DFT results

| crystal | symmetry | system | functional | remark | calculated band gap [eV] | experimental value |
|---|---|---|---|---|---|---|
| rock-salt ScN | Fm3̄m | - | DFT (r2SCAN) | - | 0.32 | band gap = 1.2 eV (rock salt, ARPES) |
| Y₆TaNbO₁₄ | C2/m | - | hybrid DFT (HSE06) | - | 4.54 | - |
| BN | P6̄m2 | - | GLLB-SC | - | 7.26 | optical gap = 6.04 eV (deep-UV cryogenic micro-photoluminescence of the exciton) |
| ordered Mg₀.₅Zn₀.₅O | Pmn2₁ | (100) facet, film thickness 9.9 Å | PBE0@PBE | - | 4.55 | Mg0.5Zn0.5O (alloy): band gap = 4.5 eV (film, metastable solid solution) |
| Ni₃Cu₃Al₂ | R3̄m | - | DFT (PBE) | - | 0.00 | - |
| zinc-blende ZnSe | F4̄3m | (110) facet, film thickness 8.0 Å | TPSS | - | 2.12 | bulk ZnSe (zincblende, F-43m): band gap = 2.7 eV (298 K) |
| Hg₃SnS₄ | Cmmm | - | AM05 | - | 0.00 | - |
| CdI2-type HfS₂ | - | two-dimensional crystal, 1L | optB88-vdW | - | 1.26 | bulk HfS2 (P-3m1): band gap = 1.96 eV |
| HfZrSeS₃ | - | two-dimensional crystal | DFT (PBEsol) | - | 0.74 | - |
| Rb₂PdCl₄ | P4/mmm | - | DFT (PBEsol) | - | 1.65 | - |
| galena (PbS) | - | - | hybrid DFT (HSE06) | - | 0.77 | band gap = 0.41 eV (powder, diffuse reflectance) |
| SiS2-type BeBr₂ | - | - | GW (G0W0 from PBEsol) | - | 7.58 | - |
| CdCuSe₂ | R3m | (112̄0) facet, film thickness 8.0 Å | DFT (PBE) | - | 0.00 | - |
| NaScHgCd | P4mm | - | revPBE | - | 0.00 | - |
| WTiMoS₆ | Cm | - | PBE+D3(BJ) | doubtful: the gap is so narrow that the bands may be crossed or inverted | 0.09 | - |
| CoAg2Cu | P4mm | - | DFT (PBE) | - | 0.00 | - |